Simulation summary

[HSE] Ho2TeSe2 (Immm) (remark: 4f levels left out): theoretical E_g^dir = 2.55 eV, theoretical SOC-corrected band gap = 1.84 eV
[HSE] Ge3As2Se6 (R-3m): theoretical E_g^dir = 0.57 eV, theoretical SOC-corrected band gap = 0.52 eV
[HSE06+D3] Al2BiAs (I-42d): theoretical E_g^dir = 1.49 eV, theoretical SOC-corrected band gap = 1.14 eV, calculated density = 5.42 g/cc, decomposition energy (negative if stable) = 64 meV atom⁻¹
[HSE] CsNaS3 (Cmc21): theoretical E_g^dir = 2.58 eV, theoretical SOC-corrected band gap = 2.55 eV, calculated density = 2.87 g/cc, decomposition energy (negative if stable) = 28 meV atom⁻¹
[HSE] Al4SnO7 (C2/c): theoretical E_g^dir = 4.10 eV
[HSE] Y2Ge2O7 (P21/m): theoretical E_g^dir = 5.72 eV
[HSE] Ag2HfSe2S (Cmc21): theoretical E_g^dir = 1.85 eV
[HSE] berlinite (AlPO4) (P3121): theoretical E_g^dir = 7.89 eV
[HSE] Ca2SnGeSi2O10 (P-1): theoretical E_g^dir = 5.68 eV
[HSE] Cu2GeSe3 (Cc): theoretical E_g^dir = 0.60 eV, calculated density = 5.53 g/cc, decomposition energy (negative if stable) = -18 meV atom⁻¹; vs expt.: band gap = 0.81 eV (300 K, optical absorption edge); Cu2GeSe3 (tetragonal): density = 5.57 g/cm³ (experimental, not X-ray)
[HSE] CdBeSe2 (Pna21): theoretical E_g^dir = 2.87 eV
[HSE] β-HfNI: theoretical E_g^dir = 2.99 eV, theoretical SOC-corrected band gap = 1.32 eV
[HSE] AgCuZnGeS4 (I-4): theoretical E_g^dir = 1.61 eV, calculated density = 4.48 g/cc, decomposition energy (negative if stable) = 28 meV atom⁻¹
[HSE] RuAl3 (P42/mnm): theoretical E_g^dir = 1.22 eV
[HSE] Fr3As2Cl9 (Pnma): theoretical E_g^dir = 3.40 eV
[HSE] Bi4Si5CO18 (Pm): theoretical E_g^dir = 5.04 eV, calculated density = 5.61 g/cc, decomposition energy (negative if stable) = 63 meV atom⁻¹
[HSE] HgAu2GeTe3S (Cm): theoretical E_g^dir = 0.59 eV, theoretical SOC-corrected band gap = 0.47 eV
[HSE] CuGe2P3 (Cc): theoretical E_g^dir = 1.09 eV; vs expt.: CuGe2P3 (E1, F-43m): optical gap = 0.9 eV (powder, 300 K, diffuse reflection)
[HSE] YAuO2 (P63/mmc): theoretical E_g^dir = 3.65 eV, theoretical SOC-corrected band gap = 3.35 eV, calculated density = 8.01 g/cc
[HSE] Ca3Ti2O7 (I4/mmm): theoretical E_g^dir = 3.86 eV; vs expt.: Ca3Ti2O7 (Cmc21): band gap = 3.94 eV (single crystal, 300 K, optical absorption)
[HSE] Ba2Zr3WF20 (P1): theoretical E_g^dir = 3.53 eV
[HSE] MgCd2S3 (Cmc21): theoretical E_g^dir = 2.94 eV
[r²SCAN] Cd3BeSe4 (I-42m): theoretical E_g^dir = 1.58 eV
[HSE] ScIn3S6 (R3): theoretical E_g^dir = 2.49 eV, theoretical SOC-corrected band gap = 2.34 eV, calculated density = 4.41 g/cc, decomposition energy (negative if stable) = 47 meV atom⁻¹
[HSE] BaIn2P2 (P21/m): theoretical E_g^dir = 0.91 eV, theoretical SOC-corrected band gap = 0.91 eV
[HSE] Cs3AuPb4 (Pmmn): theoretical E_g^dir = 1.18 eV, theoretical SOC-corrected band gap = 0.89 eV
[HSE] aluminate sodalite Sr4Al6WO16 (I-43m): theoretical E_g^dir = 5.22 eV, theoretical SOC-corrected band gap = 5.22 eV
[HSE] InO (I4/mmm): theoretical E_g^dir = 1.64 eV, theoretical SOC-corrected band gap = 1.64 eV
[HSE] LiGeSbTe3 (P3m1): theoretical E_g^dir = 1.19 eV
[HSE] half-Heusler TaRuSb: theoretical E_g^dir = 2.61 eV
[HSE] MgTiN2 (R32): theoretical E_g^dir = 1.48 eV
[HSE06+D3] BaSn2Cl6 (C2/m): theoretical E_g^dir = 3.93 eV, theoretical SOC-corrected band gap = 3.86 eV, calculated density = 3.65 g/cc, decomposition energy (negative if stable) = 55 meV atom⁻¹